Simulation summary

## CdMnTe2 (space group P312)
DFT-PBE results
remark: not the ground state
near-Fermi-level density of states (DOS, window half-width ≈ 0.4 eV): 0.367 states/eV per atom
electron spin polarization in an energy window around EF: 1.76 %
highest spin moment of any atom: 4.260 μB

## GaAl3PSb3 (space group Amm2)
rSCAN results
remark: doubtful: it includes the strain energy of another functional's geometry
formation enthalpy: -0.34 eV/atom

## MoSe4W (space group C2/m)
GLLB-SC results
calculated VBM–CBM gap: 1.26 eV
experiment: Mo0.5W0.5Se2 (monolayer, P63/mmc): optical gap = 1.57 eV (monolayer, 300 K, photoluminescence)

## Cs3I9Pb2Sn (space group P-3m1)
DFT (r2SCAN) results
formation enthalpy: -1.27 eV/atom